| crystal | symmetry | system | method | remark | result | lab value |
|---|---|---|---|---|---|---|
| Zn4S3Te | P-4m2 | - | PET-OMat-S (machine-learned potential) | - | atomic volume 22.4 A^3/atom | - |
| Au2Ti | P4/nmm, No. 129 | - | PBEsol+DMFT | - | largest screened d-shell local moment in the paramagnetic phase 0.123 μB; instantaneous d-shell moment (maximum over sites) 1.654 μB; quasiparticle mass enhancement factor m*/mb 1.140 | - |
| ZrRh2Ag | P4/mmm | - | vdW-DF-cx | - | formation enthalpy -0.52 eV atom⁻¹ | - |
| AuBiS2 | R-3m | - | N12 | - | atomic volume 28.3 A^3/atom | - |
| BaP2B2O7 | R-3m | - | r²SCAN+D3(BJ)-ATM | doubtful: it includes the strain energy of another functional's geometry | formation enthalpy -2.50 eV atom⁻¹ | - |
| SnPAsO6 | P312 | on the lattice of SnVAsO6 | DFT (PBEsol) | without LO-TO splitting | ω_max(Γ) 798 cm⁻¹ | - |
| Al4NP3 | P-4m2, No. 115 | - | SG4 | - | c13 83.08 GPa; c33 121.8 GPa; c44 60.67 GPa; ν_VRH 0.296; Vickers hardness (empirical model) 7.451 GPa; longitudinal wave velocity of the polycrystalline aggregate 8.094 km s⁻¹ | - |
| ZnO | F-43m | -1.6% uniaxial strain along [110] | r2SCAN meta-GGA | - | atomic volume 11.7 A^3/atom | unstrained ZnO (P63mc): volume 11.90 Å³/atom (298 K, diffraction) |
| AgCu2 | Cmcm, No. 63 | on the lattice of Cu2In | DFT (PBEsol) | - | electron-phonon coupling strength λ 0.240; electron mean free path (EMFP) at 300 K 19.76 nm | - |
| Lu2PdAg | P4/mmm | +1% uniaxial strain along [110] | HSE06 hybrid DFT | - | lowest optical phonon frequency at Γ (imaginary shown as negative) 62.24 cm⁻¹ | - |
| Cd2Hg2SnS5 | Imm2, No. 44 | - | HSE06 hybrid DFT | without LO-TO splitting | ω_max(Γ) 279 cm⁻¹ | - |
| Al2K2SeS3 | P1, No. 1 | - | DFT (PBEsol) | doubtful | mh* (harmonic average over directions) 2.551 m_e | - |
| NiAs2 | C2/c | - | TASK | doubtful | electron effective mass m* 0.65 m_e | - |
| Cd4S2SeTe | C2/m, No. 12 | - | PET-OMat-S (machine-learned potential) | - | formation enthalpy -0.42 eV atom⁻¹ | - |
| V2Nb4CN5 | P3m1, No. 156 | - | DFT (PBEsol) | - | c33 671.6 GPa; c44 166.1 GPa; ν_VRH 0.259; longitudinal wave velocity of the polycrystalline aggregate 8.659 km s⁻¹; transverse acoustic velocity vT in polycrystalline form 4.941 km s⁻¹; Debye temperature from elastic wave velocities 762.3 K | - |
| PdNaO6Br | P312, No. 149 | - | HSE06 hybrid DFT | - | calculated lowest direct band-gap energy E_dir 3.288 eV | - |
| TiSiC2 | R3m | +1% uniaxial strain along [0001] | PET-OMat-S (machine-learned potential) | - | atomic volume 12.0 A^3/atom | - |
| PtBaF | R-3m, No. 166 | - | B1WC | - | calculated lowest direct band-gap energy E_dir 1.937 eV | - |
| Al2GaPAs2 | I-4m2, No. 119 | -2% uniaxial strain along [001] | DFT (PBEsol) | - | lowest optical phonon frequency at Γ (imaginary shown as negative) 79.66 cm⁻¹; orientation-averaged phonon thermal conductivity at 300 K 28.23 W/(m K); lattice thermal conductivity κ⊥ (normal to c) at 300 K 31.70 W/(m K); isotropic average of the lattice thermal conductivity tensor at 300 K in the absence of isotopic disorder 28.60 W/(m K) | - |
| HgGeS | P3m1, No. 156 | - | DFT (PBEsol) | - | compression modulus 23 GPa | - |
| Nb2TaTi | Pmmm, No. 47 | on the lattice of TiTaW2 | DFT-LDA | - | calculated E_gap 0.00 eV | - |
| SnInAg | Amm2, No. 38 | - | PET-OMat-S (machine-learned potential) | doubtful: it relaxed to a cell whose proportions differ from the given one's by over 8% | atomic volume 23.9 A^3/atom | - |
| ZnRu2V | P4/mmm, No. 123 | at 4 GPa | HSE06 hybrid DFT | without LO-TO splitting | ω_max(Γ) 305 cm⁻¹ | - |
| InRb2CsCl6 | R3, No. 146 | - | r2SCAN meta-GGA | doubtful | mh* (harmonic average over directions) 7.082 m_e | - |